DFT results

Measurements on Cr2N (P-31m) find a volume of 9.97 Å³/atom (diffraction). PBEsol gives beta-Cr2N (space group P-31m) a mean atomic volume of 9 Å^3/atom. PBEsol predicts that GaCoLuO₄ (space group Cm, #8) (at 3 GPa) has a mean atomic volume of 12 Å^3/atom. SevenNet-l3i5 (machine-learned potential) predicts that Ag₅Y₂Si₂ (space group P4/mmm, #123) has a mean atomic volume of 20 Å^3/atom. PET-OMAD-S (machine-learned potential) predicts that Zr4Cu3 (space group I4/mmm) has a mean atomic volume of 18 Å^3/atom. r2SCAN gives NiVO4 (space group P2/c) (-1.5% uniaxial strain along [010]) a mean atomic volume of 9 Å^3/atom. PBEsol predicts that CuPd₆Pt (space group P4/mmm, #123) has a mean atomic volume of 14 Å^3/atom. rev-vdW-DF2 gives Hf2In2C (space group R-3m) (+3% biaxial strain in the (0001) plane) a mean atomic volume of 20 Å^3/atom. r2SCAN gives In₃Fe (space group P4₂/mnm, #136) a mean atomic volume of 21 Å^3/atom. PBEsol predicts that Ga₃Al₃Mn₂ (space group P2/m, #10) has a mean atomic volume of 14 Å^3/atom. SevenNet-0 (machine-learned potential) predicts that GaKOS (space group Pmm2, #25) has a mean atomic volume of 21 Å^3/atom. SevenNet-0 (machine-learned potential) predicts that Ni₇PtCuFe₃ (space group Pmmm, #47) has a mean atomic volume of 12 Å^3/atom. When Mn2P2O7 (C2/m) is measured, the volume is 11.45 Å³/atom (diffraction). r2SCAN predicts that manganese pyrophosphate (Mn₂P₂O₇) (space group P2₁/c, #14) has a mean atomic volume of 11 Å^3/atom. PBEsol gives HfZr4CN4 (space group R3m) a mean atomic volume of 12 Å^3/atom. r2SCAN+D3(BJ) predicts that TaVCTe₂ (space group P3m1, #156) has a mean atomic volume of 18 Å^3/atom. In experiments on CaAlF5 (C2/c), the volume is 13.09 Å³/atom (diffraction). SevenNet-0 (machine-learned potential) predicts that calcium pentafluoroaluminate (CaAlF₅) (space group Immm, #71) has a mean atomic volume of 14 Å^3/atom. r2SCAN+rVV10 gives Mo₃TiSe₂Te₆ (space group P3m1, #156) a mean atomic volume of 25 Å^3/atom. MACE-MPA-0 (machine-learned potential) predicts that Ag2CuSiTe4 (space group I-42m) has a mean atomic volume of 30 Å^3/atom. PET-OMAD-S (machine-learned potential) gives Cu₆Pt₃NiSc₆ (space group P6̄, #174) (at 1.5 GPa) a mean atomic volume of 16 Å^3/atom. PET-OMat-S (machine-learned potential) predicts that In₃Ni₂Zr (space group P6/mmm, #191) has a mean atomic volume of 19 Å^3/atom. SG4 predicts that Ga₄In₃Sb₄As₃ (space group R3m, #160) (+1.2% biaxial strain in the (0001) plane) has a mean atomic volume of 29 Å^3/atom. MACE-MPA-0 (machine-learned potential) predicts that In₂ZnPdIr₂Ti₃ (space group Amm2, #38) has a mean atomic volume of 17 Å^3/atom. r2SCAN gives Pt₇Mn (space group I4/mmm, #139) a mean atomic volume of 15 Å^3/atom. PBEsol gives ZnPbSe₂ (space group I4̄2d, #122) a mean atomic volume of 26 Å^3/atom. r2SCAN predicts that Ag₂SrSiS₃Se (space group P1, #1) has a mean atomic volume of 23 Å^3/atom. MACE-MPA-0 (machine-learned potential) gives VTiSi4 (space group F222) (-1.5% biaxial strain in the (001) plane) a mean atomic volume of 13 Å^3/atom. When C8H20Cu2I2N4S4 (P-1) is measured, the volume is 12.75 Å³/atom (296 K, diffraction). r2SCAN+rVV10 gives C₈H₂₀Cu₂I₂N₄S₄ (space group P1̄, #2) a mean atomic volume of 12 Å^3/atom. HSE06 gives SnHf₂O (space group Fdd2, #43) (at 2 GPa) a mean atomic volume of 18 Å^3/atom. Experimentally, CrSi (P213) has a volume of 12.33 Å³/atom (diffraction). PBEsol predicts that B20 chromium monosilicide has a mean atomic volume of 12 Å^3/atom. r2SCAN gives Co₃Sr₂O₅ (space group Cmmm, #65) a mean atomic volume of 13 Å^3/atom. PET-OMat-S (machine-learned potential) gives AgCuInGaSe4 (space group I-4) (+3% biaxial strain in the (100) plane) a mean atomic volume of 26 Å^3/atom. PET-OMat-S (machine-learned potential) gives Ta3NbFe4Co4Ga4 (space group P-43m) a mean atomic volume of 13 Å^3/atom. PBEsol predicts that Fe₉Se₈ (space group Fm3̄m, #225) (remark: doubtful) has a mean atomic volume of 16 Å^3/atom.